compound  space group  method  result  lab value
BiO6VZn2  P-1, no. 2  DD-RSH-CAM with spin-orbit coupling  computed band-gap energy 4.98 eV  band gap = 2.4 eV (powder, diffuse reflectance)
PtS5Y6  C2/m, no. 12  r²SCAN  r2SCAN plasma frequency 1.96 eV; electrical resistivity of a square nanowire 8 nm wide at 300 K (r2SCAN) 103.8 μΩ-cm; electron-phonon resistivity at 77 K in the Ziman approximation 9.31 μΩ-cm; electron transport lifetime τ_tr at 300 K (Drude model, r2SCAN) 20.9 fs; r2SCAN phonon-limited TCR at 300 K 0.366 % per K; ρ_max/ρ_min over crystal directions in r2SCAN 1.36  -